DFT results

| crystal | symmetry | system | method | remark | result | measured |
|---|---|---|---|---|---|---|
| Hf<sub>4</sub>VRuN<sub>4</sub> | Cm, #8 | - | MACE-MPA-0 (machine-learned potential) | - | bulk modulus 208 GPa | - |
| ordered SrCuSi<sub>0.5</sub>Ge<sub>1.5</sub> | Amm2, #38 | - | r2SCAN meta-GGA | - | density of states within about 0.2 eV of the Fermi level 0.316 states/eV per atom | - |
| CsCdAlP<sub>2</sub> | C2/m, #12 | - | r2SCAN meta-GGA | - | density 3.904 g/cm³; mean distance to the nearest neighbour 2.691 Å; lattice constant a 13.73 Å; lattice constant b 4.146 Å; lattice constant c 10.11 Å; β of the conventional cell 98.66 ° | - |
| CsAcTe2 | P63/mmc | - | r2SCAN meta-GGA | - | volume 46.7 Å³ per atom | - |
| Ga | R-3m, #166 | under biaxial strain of -1.5% in the (0001) plane | r2SCAN meta-GGA | - | lattice constant a 6.892 Å; lattice constant c 18.50 Å; density 5.478 g/cm³; mean distance to the nearest neighbour 2.505 Å; shortest distance from Ga to its first shell of neighbours 2.403 Å; longest distance from Ga to its first shell of neighbours 2.662 Å | unstrained Ga (orthorhombic, Cmce): density 5.9 g/cm³ (293 K) |
| MgGeO3 | P21/m | at 4 GPa | HSE06+D3 | - | computed band gap 5.24 eV | MgGeO3 (Pbca) at ambient pressure: optical gap 5.68 eV (polycrystal, 295 K, diffuse reflectance) |
| Ag<sub>8</sub>CuSn<sub>3</sub> | P3m1, #156 | - | DFT (PBEsol) | doubtful | density of states within about 0.4 eV of the Fermi level 0.357 states/eV per atom | - |
| CaRhO<sub>6</sub>Br | P312, #149 | cell parameters taken from SrRhO<sub>6</sub>Br | r2SCAN meta-GGA | - | hole mass (harmonic mean over directions) 1.797 m_e; shear modulus (Hill average) 44.34 GPa; Young's modulus (Hill average) 111.8 GPa; elastic constant C11 216.3 GPa; elastic constant C12 83.92 GPa | - |